{"compound": "Rb2NiV2O7", "space_group": "P2_12_12", "method": "PBE+U", "atomic volume [A^3/atom]": 18.7}
{"compound": "Co2P-type MnFeP", "method": "GGA-PBE", "unit-cell parameter a [Å]": 5.785, "lattice parameter b [Å]": 3.513, "c-axis lattice parameter [Å]": 6.627}
{"compound": "Mn3AlC", "space_group": "Pm-3m", "system": "-2.4% uniaxial strain along [110], other dimensions held", "method": "revPBE", "calculated electronic band gap [eV]": 0.00}
{"compound": "Hf2Si3N5", "space_group": "I4/mmm", "method": "PET-OMat-S (machine-learned potential)", "atomic volume [A^3/atom]": 10.4}
{"compound": "CuCl", "space_group": "I41/amd", "system": "+2.4% uniaxial strain along [100], other dimensions held", "method": "GGA-PBE", "E_strained − E_unstrained [meV/atom]": 0.761, "uniaxial stress (tension positive) [GPa]": 0.427}
{"compound": "Bi4Te3Se3", "system": "ultrathin sheet, +2.25% biaxial strain in its plane", "method": "r2SCAN+D3(BJ)", "calculated electronic band gap [eV]": 0.94}
{"compound": "potassium hexabromoselenate (K2SeBr6)", "space_group": "Fm-3m", "method": "SevenNet-0 (machine-learned potential)", "atomic volume [A^3/atom]": 34.0, "lab value": "volume 30.91 Å³/atom (diffraction)"}
{"compound": "La2NiInSb4", "space_group": "P-4m2", "method": "GGA-PBE", "lowest zone-centre optic mode frequency (negative when imaginary) [1/cm]": -58.41}
{"compound": "ScVC2", "space_group": "R-3m", "method": "PET-MAD-S 1.6 (machine-learned potential)", "bulk modulus [GPa]": 225}
{"compound": "Sc2GaAlO6", "space_group": "R3", "system": "at 2.5 GPa", "method": "GGA-PBEsol", "remark": "doubtful", "orientationally averaged effective hole mass (harmonic average) [m_e]": 1.078}
{"compound": "Pb2SbTaO6", "space_group": "Pmm2", "method": "vdW-DF-cx", "electron effective mass [m_e]": 0.45}
{"compound": "MgCdSSe", "space_group": "P3m1", "system": "+2.4% uniaxial strain along [11-20]", "method": "PBEsol+D3(BJ)", "orientationally averaged effective hole mass (harmonic average) [m_e]": 0.468}
{"compound": "WMo2", "space_group": "Fmmm", "method": "SevenNet-l3i5 (machine-learned potential)", "atomic volume [A^3/atom]": 16.0}
{"compound": "Mg2CdZnS4", "space_group": "Pm", "method": "GGA-PBE", "low-frequency dielectric constant": 8.1}
{"compound": "In2HfNbSi2", "space_group": "P-3m1", "method": "SevenNet-0 (machine-learned potential)", "lowest zone-centre optic mode frequency (negative when imaginary) [1/cm]": -38.85}
{"compound": "WHf3Se5Te3", "space_group": "P3m1", "method": "r²SCAN", "remark": "doubtful: it includes the strain energy of another functional's geometry", "E_f [eV atom⁻¹]": -0.90}
{"compound": "AlB3N2As2", "space_group": "Pmm2", "system": "at 4 GPa", "method": "rev-vdW-DF2", "unit-cell parameter a [Å]": 3.161, "lattice parameter b [Å]": 5.847, "c-axis lattice parameter [Å]": 5.469, "calculated density [g/cm^3]": 3.897, "mean nearest-neighbor separation [Å]": 1.624, "minimum first-shell coordination distance d_min of B [Å]": 1.372}
{"compound": "TaNb3Se6", "space_group": "Pm", "system": "+2% biaxial strain in the (001) plane", "method": "GFN1-xTB (tight binding)", "atomic volume [A^3/atom]": 18.6}
{"compound": "MoCr3O8", "space_group": "Pm", "method": "r2SCAN+rVV10", "calculated electronic band gap [eV]": 0.00}
{"compound": "LuYAl2O6", "space_group": "P4/mmm", "system": "at 16 GPa", "method": "GGA-PBE", "atomic volume [A^3/atom]": 9.4}
{"compound": "InGaMgO4", "space_group": "R3m", "method": "LDA", "calculated electronic band gap [eV]": 2.14}
{"compound": "Cd4Hg4Te7Se", "space_group": "P3m1", "system": "+2.4% biaxial strain in the (10-10) plane", "method": "SevenNet-l3i5 (machine-learned potential)", "atomic volume [A^3/atom]": 36.8}
{"compound": "Ga4PN3", "space_group": "P-43m", "system": "+1% biaxial strain in the (111) plane", "method": "GFN1-xTB (tight binding)", "E_strained − E_unstrained [meV/atom]": 1.643, "average in-plane stress (σxx + σyy)/2 (tensile > 0) [GPa]": 1.729}
{"compound": "Ge3HfF10", "space_group": "Pmmm", "method": "GGA-PBE", "calculated density [g/cm^3]": 5.575, "mean nearest-neighbor separation [Å]": 2.260, "unit-cell parameter a [Å]": 3.684, "lattice parameter b [Å]": 6.550, "c-axis lattice parameter [Å]": 7.236, "average distance from the Ge site to its first coordination shell [Å]": 2.589}